First-principles data

- orthorhombic Ca₂SnO₄ (calcium orthostannate) in Pbam, No. 55, (100) biaxial strain, ε = +1%: DFT (PBEsol) mean atomic volume 13.1 A^3/atom [experiment: unstrained Ca2SnO4 (Pbam): volume 13.02 Å³/atom (diffraction)]
- SrRuTeO6 in P-31m: SCAN0 (remark: doubtful) theoretical VBM–CBM gap 0.69 eV
- cubic AgZrF₆ in Fm-3m, No. 225: r2SCAN meta-GGA (remark: doubtful) average nearest-neighbor distance 2.035 angstrom, lattice parameter a 8.417 angstrom, mean distance d_avg of the 6 nearest atoms from the Zr site 2.012 angstrom
- monoclinic Pt₂TaS₃Se₃ in Cm, No. 8: HSE06+D3(BJ) theoretical VBM–CBM gap 0.00 eV
- hexagonal Cd₃Ru₂Y in P6/mmm, No. 191: r2SCAN meta-GGA mean atomic volume 19.9 A^3/atom
- tetragonal HfIn₂Br₅I in I4mm, No. 107: HSE06 hybrid DFT E_onset (α = 10 μm⁻¹) 3.665 eV, R(589 nm) 15.78 %, index of refraction at 589 nm 2.318, optical constant k at λ = 589 nm 0.000, index of refraction at 193 nm 1.915, optical constant k at λ = 193 nm 1.397
- BaP2O6 in C2/c: DFT (PBEsol) theoretical min. direct gap 5.321 eV
- trigonal Zn₂Au₂Pb₃P₄ in P-3m1, No. 164: TM mean atomic volume 21.2 A^3/atom